First-principles data

## Sc3InN4 (C2/m)
HSE results
calculated smallest direct gap: 1.797 eV

## Bi4SeTe5, free-standing 2D crystal, uniaxial ΔL/L0 = +2.4% along the in-plane direction orthogonal to a shortest lattice vector
HSE06@PBE results
calculated smallest direct gap: 1.632 eV

## B1 PbS
MS2 results
calculated smallest direct gap: 0.437 eV
experiment: smallest direct gap = 0.41 eV (rocksalt, 300 K, direct)

## CSi3O8 (C2/m)
vdW-DF-C09 results
calculated smallest direct gap: 2.745 eV

## MgHgSe2 (P3m1), -2.25% uniaxial strain along [1-100], other dimensions held
GW (G0W0@PBE) results
calculated smallest direct gap: 0.844 eV

## calcite-type GaBO3, [1-100] axis strained by -1.5%, remaining dimensions unchanged
LDA results
calculated smallest direct gap: 4.249 eV

## GeSc2SeTe3 (Imm2)
GGA-PBEsol results
remark: doubtful: the gap is so narrow that the bands may be crossed or inverted
calculated smallest direct gap: 0.133 eV

## CsPbI3 (Pm-3m), on the lattice of CsPbBr3
LDA (VWN) results
calculated smallest direct gap: 0.429 eV

## cubic CaSiO3 perovskite (Pm-3m)
GW (G0W0@LDA) results
calculated smallest direct gap: 6.811 eV

## α-cristobalite SiO2 (P41212)
GW (G0W0@PBE) results
calculated smallest direct gap: 8.729 eV
experiment: SiO2 (P42/mnm): optical gap = 8.75 eV (single crystal, 290 K, optical absorption threshold)

## ZnO (Fm-3m), on the lattice of NiO
GGA-PBE results
calculated smallest direct gap: 3.376 eV
experiment: unstrained ZnO (P63mc): band gap = 3.3 eV (298 K)

## monoclinic Na3YCl6
GGA-PBE results
calculated smallest direct gap: 5.228 eV